Calculated properties

When Ti3SnO8 (space group R-3) is calculated with LAK (remark: doubtful: it includes the strain energy of another functional's geometry), the enthalpy of formation is -2.86 eV atom⁻¹.
When L10 AuCu is calculated with r²SCAN (remark: doubtful: it includes the strain energy of another functional's geometry), the enthalpy of formation is -0.05 eV atom⁻¹. As measured, AuCu (P4/mmm) has a formation enthalpy of -18 kJ/mol (at 320 K, by liquid tin solution calorimetry).
We ran PW91 on GeHf2O6 (space group C2) (remark: doubtful: it includes the strain energy of another functional's geometry) and found that its enthalpy of formation is -2.73 eV atom⁻¹.
We ran GGA-PBE on HfVO4 (space group Pc) and found that its enthalpy of formation is -2.91 eV atom⁻¹.
We ran GGA-PBE on Na6CdCl8 (space group Fm-3m) and found that its enthalpy of formation is -1.72 eV atom⁻¹.
When MgZnSiO4 (space group Imma) is calculated with SevenNet-0 (machine-learned potential), the enthalpy of formation is -2.37 eV atom⁻¹.
We ran optB86b-vdW on SnP (space group I4mm) (remark: doubtful: it includes the strain energy of another functional's geometry) and found that its enthalpy of formation is -0.06 eV atom⁻¹.
When FeGa3 (space group P42/mnm) is calculated with GGA-PBE, the enthalpy of formation is -0.24 eV atom⁻¹. Experiment gives it a formation enthalpy of -0.257 eV/atom (powder, 298 K, direct synthesis calorimetry).
When an atomically thin sheet of In3Ga3Se4Te2 (space group Cm) (1-layer) is calculated with LDA (remark: doubtful: it includes the strain energy of another functional's geometry), the enthalpy of formation is -0.40 eV atom⁻¹.
We ran r2SCAN+rVV10 on MgSnGe4O6 (space group Pmm2) and found that its enthalpy of formation is -1.41 eV atom⁻¹.
When GaAlNAs (space group P3m1) is calculated with PET-OMAD-S (machine-learned potential), the enthalpy of formation is -0.27 eV atom⁻¹.
We ran SevenNet-0 (machine-learned potential) on Sr4BiSb (space group I4mm) and found that its enthalpy of formation is -0.84 eV atom⁻¹.
When an atomically thin sheet of TiS2 (space group P-3m1) (1-layer) is calculated with RPBE (remark: doubtful: it includes the strain energy of another functional's geometry), the enthalpy of formation is -1.20 eV atom⁻¹.
We ran LDA on alpha-cristobalite SiO2 (space group P41212) (remark: doubtful: it includes the strain energy of another functional's geometry) and found that its enthalpy of formation is -2.99 eV atom⁻¹. Measurements on it find a formation enthalpy of -909.5 kJ/mol (α-cristobalite, 298 K).
When ZnInAlO4 (space group Imma) is calculated with GGA-PBEsol, the enthalpy of formation is -2.10 eV atom⁻¹.
When hexagonal Laves phase HfAl2 is calculated with GGA-PBE (remark: doubtful: it includes the strain energy of another functional's geometry), the enthalpy of formation is -0.45 eV atom⁻¹.